InTaAs2Cl2 (Pm), +0.8% biaxial strain in the (001) plane by r2SCAN+rVV10 => computed band gap 0.0 eV
WNbS2Te2 (P-6m2) by PBE+D3(BJ) => formation energy -0.6 eV/atom
α-quartz SiO2 (P3_221) by SCAN => volume 13 Å³/atom [measured: volume = 13.03 Å³/atom (diffraction)]
Pb3C2Ge (P3m1), (0001) in-plane biaxial strain of -0.75% by PBE => lattice constant a 3.956 Å, lattice constant c 10.38 Å, density 8.482 g/cm³, mean distance to the nearest neighbour 2.398 Å, shortest distance from C to its first shell of neighbours 2.297 Å, longest distance from C to its first shell of neighbours 2.398 Å